r²SCAN+D3 gives filled skutterudite Os4EuSb12 a lattice constant a of 9.324 Å. As measured, it has a = 9.319 Å (X-ray diffraction).
DFT-PBEsol predicts that gupeiite (triiron silicide) has a spin moment of Fe of 2.46 μB. When it is measured, the ordered moment is 2.3 μB (D03, for Fe, B site, approximate, neutron diffraction).